First-principles data

Formula & Space group & Method & Lattice parameter a [Å] & Unit-cell parameter b [Å] & c lattice constant [Å] & measured \\
\hline
Ga2Al3AsSb4 & Cm & PBEsol & 7.411 & 4.279 & 17.66 & - \\
novgorodovaite (CaCH2O3Cl) & - & r2SCAN & 9.808 & 7.331 & 6.932 & b = 7.38 Å (single crystal, 297 K, single-crystal X-ray diffraction, on the paper's own axes) \\